We ran rev-vdW-DF2 on TcHgF$_{6}$ (C2/m, no. 12) (remark: doubtful: two programs disagree under rev-vdW-DF2) and found that its volume per atom is 15.4 A^3/atom.
We ran GGA-PBEsol on MgCaSb (I4/mmm, no. 139) and found that its volume per atom is 26.1 A^3/atom.
When In$_{3}$Ga$_{3}$P$_{2}$Sb$_{4}$ (Cm, no. 8) ((001) in-plane biaxial strain of +1.5%) is calculated with PET-OMat-S (machine-learned potential), the volume per atom is 30.4 A^3/atom.
We ran GGA-PBEsol on OsCuC5N6O (I4mm) and found that its volume per atom is 21.0 A^3/atom.
We ran r²SCAN on AlGa$_{3}$NSb$_{3}$ (Pmm2, no. 25) and found that its volume per atom is 23.2 A^3/atom.
We ran HSE on PbGe$_{3}$Te$_{4}$ (R3m, no. 160) (1 GPa) and found that its volume per atom is 29.5 A^3/atom.
We ran SOGGA on Al$_{3}$GaMn (Imma, no. 74) ((110)-layered antiferromagnetic order) and found that its volume per atom is 15.0 A^3/atom.
We ran MACE-MPA-0 (machine-learned potential) on Sc$_{3}$LaAs$_{4}$S$_{4}$ (Pm, no. 6) and found that its volume per atom is 22.0 A^3/atom.
When In2Te2S3 (C2/m) is calculated with HSE06+D3, the volume per atom is 29.2 A^3/atom.
We ran PET-OMat-S+D3(BJ) (machine-learned potential) on Ga3AlAs3Sb (R3m) (+1.2% biaxial strain in the (0001) plane) and found that its volume per atom is 24.8 A^3/atom.
We ran r²SCAN on Zr$_{3}$HfP$_{4}$ (P-3m1, no. 164) (P-3m1 configuration, 5% heteroatomic pairs) and found that its volume per atom is 18.5 A^3/atom.
When Mo$_{7}$Ta (P4/mmm, no. 123) (-0.8% uniaxial deformation along [110]) is calculated with GGA-PBEsol, the volume per atom is 15.5 A^3/atom.
When Al5CuSe6S2 (R3m) is calculated with PET-MAD-S 1.6 (machine-learned potential), the volume per atom is 20.1 A^3/atom.
We ran GGA-PBEsol on CdO (Pm-3m) and found that its volume per atom is 12.1 A^3/atom. When CdO (Fm-3m) is measured, the volume is 12.94 Å³/atom (diffraction).
When HfZr3Pb2As2 (P-6m2) is calculated with r²SCAN, the volume per atom is 22.8 A^3/atom.
When Ir$_{6}$Hf$_{3}$TiY$_{2}$ (Immm, no. 71) is calculated with rVV10+SOC, the volume per atom is 18.3 A^3/atom.
We ran HSE on LaGeNbO$_{6}$ (P-31c, no. 163) and found that its volume per atom is 13.2 A^3/atom.
When Mg2Zn3Te2O3 (P1) is calculated with GGA-PBEsol, the volume per atom is 17.1 A^3/atom.
We ran HSE on V$_{2}$NbSi (Ama2, no. 40) and found that its volume per atom is 13.9 A^3/atom.
When full-Heusler ZrCo2Ga (Fm-3m) is calculated with PET-OMat-S (machine-learned potential), the volume per atom is 13.9 A^3/atom.
When In$_{3}$RhCa$_{4}$ (Pmm2, no. 25) is calculated with GGA-PBEsol (remark: doubtful: it relaxed to a cell whose proportions differ from the given one's by over 8%), the volume per atom is 27.3 A^3/atom.
When TiSi$_{3}$NbC$_{5}$ (P3m1, no. 156) is calculated with r²SCAN, the volume per atom is 11.7 A^3/atom.
We ran r²SCAN on IrMn$_{4}$Ta$_{5}$ (P4/mmm, no. 123) and found that its volume per atom is 14.5 A^3/atom.
When antiperovskite CuFe$_{3}$N is calculated with LDA, the volume per atom is 9.6 A^3/atom.
When RhCs$_{3}$Cl$_{6}$ (R-3, no. 148) is calculated with GAM, the volume per atom is 35.2 A^3/atom.
We ran r²SCAN on In$_{2}$Ti$_{3}$Ta$_{3}$ (I4mm, no. 107) and found that its volume per atom is 18.4 A^3/atom.
We ran MS2 on InPt$_{6}$Mn (P4/mmm, no. 123) and found that its volume per atom is 15.1 A^3/atom.
We ran GGA-PBEsol on antiperovskite Ba3SnO (Pm-3m) (+3% uniaxial strain along [001]) and found that its volume per atom is 31.8 A^3/atom. When unstrained Ba3SnO (Pm-3m) is measured, the volume is 32.34 Å³/atom (diffraction).
We ran PET-OMat-S (machine-learned potential) on kesterite CZTSe and found that its volume per atom is 23.9 A^3/atom. Experimentally, Cu2ZnSnSe4 (I-42m) has a volume of 22.93 Å³/atom (diffraction).
When Al$_{2}$Ti$_{4}$CN (P-31m, no. 162) is calculated with PET-OMAD-S (machine-learned potential), the volume per atom is 13.2 A^3/atom.
We ran SevenNet-l3i5 (machine-learned potential) on HgZnSSe (Cm) and found that its volume per atom is 25.2 A^3/atom.
We ran r2SCAN+D3(BJ)-ATM on C$_{12}$H$_{4}$I$_{4}$O$_{2}$S$_{4}$ (P-1, no. 2) (3 GPa) and found that its volume per atom is 14.8 A^3/atom. When C12H4I4O2S4 (P-1) at ambient pressure is measured, the volume is 17.76 Å³/atom (300 K, diffraction).